Simulation summary

- (10-10) Mg4AuZn3 surface (R-3m), 5.3 Å film: HSE03 work function Φ 3.77 eV
- PbHfO3 (R3m), neutral vacancy on the lead sublattice (VPb), 35-atom cell: HSE06 calculated largest eigenvalue gap in the neighborhood of the Fermi level 4.449 eV, calculated occupied-unoccupied gap 0.000 eV [measured: undoped PbHfO3 (perovskite, Pbam): band gap = 3.4 eV (optical measurement)]
- La6RuIr2Rh (R3), neutral ruthenium-on-iridium antisite (RuIr) (next to 6 La and 1 Ru), 30-atom cell: r2SCAN+D3(BJ)-ATM density of states within about 0.4 eV of the Fermi energy 0.529 states/eV per atom
- Ir3Zn2Ga (Cmmm), (010) surface, 12.7 Å film: SevenNet-0 (machine-learned potential) specific surface energy 1.65 J/m2
- (100) orthorhombic ZnSnN2 surface (Pna21), 8.8 Å film: PET-OMat-S (machine-learned potential) specific surface energy 1.34 J/m2
- Hf3TiBi2P2 (P3m1), Ge substituting for Bi (next to 6 Hf), 1 in 8: r2SCAN a-axis lattice constant 3.783 Å, lattice parameter c 13.14 Å, mean distance between the dopant and its 6 nearest neighbours 2.833 Å, relative variation of the volume per atom -1.406 %
- BaTeO4 (P21/c), hydrogen at the oxygen position (HO) (site 3 of 4), 1 in 32: HSE06 calculated largest eigenvalue gap in the neighborhood of the Fermi level 1.810 eV, calculated occupied-unoccupied gap 1.810 eV, total spin magnetic moment of the cell 1 μ_B, maximum local spin moment 0.187 μ_B
- CsRb2Cr3Se6 (Cm): r2SCAN volume per atom 25.4 Å³/atom
- AcIrH6 (R-3m), cerium at the actinium position (CeAc), 1 in 4: PBEsol+SOC total spin magnetic moment of the cell 0.961 μ_B, maximum local spin moment 0.911 μ_B, largest single-atom μ_orb (magnitude) 0.647 μ_B
- ordered Mg0.375Zn0.625S (P3m1), arsenic at the sulfur position (AsS) (site 5 of 8), 1 in 24: r2SCAN+D3(BJ) total spin magnetic moment of the cell 1 μ_B, maximum local spin moment 0.424 μ_B
- Cs2Po5 (C2/m), (001) surface, 15.9 Å film: HSEsol calculated minimum direct band gap 0.431 eV
- CaSn2S5 (Pmmn): TM calculated largest eigenvalue gap in the neighborhood of the Fermi level 1.485 eV, calculated occupied-unoccupied gap 1.485 eV
- (101) TaV4Mo5 surface (P4/mmm), 9.0 Å film: PET-MAD-S 1.6 (machine-learned potential) specific surface energy 3.12 J/m2
- Ga3NPAs (Imm2): MGGAC calculated E_gap 0.59 eV
- SrPd2Ga (Pmmn): PET-OMat-S (machine-learned potential) volume per atom 22.6 Å³/atom
- Mg4ZnSe5 (R3m): PET-OMat-S (machine-learned potential) volume per atom 26.3 Å³/atom
- Sr2CdTeO6 (C2/m): HSEsol calculated minimum direct band gap 3.405 eV [measured: Sr2CdTeO6 (P21/c): band gap = 3.8 eV (powder, diffuse reflectance)]
- Sc2GeTe (R-3m), neutral scandium-on-germanium antisite (ScGe), 28-atom cell: HSE12s density of states within about 0.4 eV of the Fermi energy 0.391 states/eV per atom
- Hf2TiSnTe5S3 (Pm): SevenNet-l3i5 (machine-learned potential) (remark: doubtful: it includes the strain energy of another functional's geometry) mixing enthalpy with respect to P2/m Hf2TiSnS8 and P2/m Hf2TiSnTe8 20.77 meV per atom
- Ti3FeIr2 (P4/mmm), magnesium at the titanium position (MgTi) (13-fold site), 16.7% Mg: PBEsol density of states within about 0.4 eV of the Fermi energy 0.665 states/eV per atom
- LiPd2 (Fd-3m), neutral vacancy on the palladium sublattice (VPd), 24-atom cell, Li-rich: LAK (remark: doubtful: it includes the strain energy of another functional's geometry) defect formation enthalpy ΔHf -0.54 eV
- Hf3S5Te (P31m): r2SCAN+D3(BJ) electron effective mass m* 0.59 m_0
- (100) BeZn3Te4 surface (I-42m), 6.0 Å film: HISS calculated minimum direct band gap 1.461 eV
- orthorhombic CaGe2O5, tellurium at the germanium position (TeGe) (6-fold site), 1 in 8: HSE06 a-axis lattice constant 7.566 Å, b 8.350 Å, lattice parameter c 5.798 Å, mean distance between the dopant and its 6 nearest neighbours 2.134 Å, relative variation of the volume per atom 5.420 %